Simulation summary

monoclinic ordered Mg0.75Zn0.25S in C2/m, +2.4% biaxial strain in the (010) plane, other dimensions held
functional: WC
theoretical minimum direct energy gap: 1.766 eV

B4 OZn
functional: PBE
theoretical minimum direct energy gap: 0.735 eV
experiment: band gap 3.37 eV (300 K)

Cd3SeTe2 in P3m1, +2% uniaxial strain along [0001], other dimensions held
functional: HSE06@PBE
theoretical minimum direct energy gap: 0.829 eV

alpha-quartz O2Si in P3121
functional: HSE06@PBE
theoretical minimum direct energy gap: 8.094 eV
experiment: O2Si (P42/mnm): optical gap 8.75 eV (single crystal, 290 K, optical absorption threshold)

rhombohedral ordered Ga1.5Al0.5O3 in R3
functional: PBEsol
theoretical minimum direct energy gap: 3.480 eV
experiment: Ga1.5Al0.5O3 (alloy, monoclinic beta, C2/m): band gap 5.15 eV (film, XPS energy loss onset)

Pb2AsTaO6 in Amm2
functional: HSE06@PBE
theoretical minimum direct energy gap: 2.335 eV

trigonal AsBiK2S6Sn in P3, +3% biaxial strain in the (0001) plane
functional: LDA
theoretical minimum direct energy gap: 1.557 eV

CdHgZn2Se4 in P3m1, +1% biaxial strain in the (0001) plane
functional: PBEsol
remark: doubtful: the gap is so narrow that the bands may be crossed or inverted
theoretical minimum direct energy gap: 0.110 eV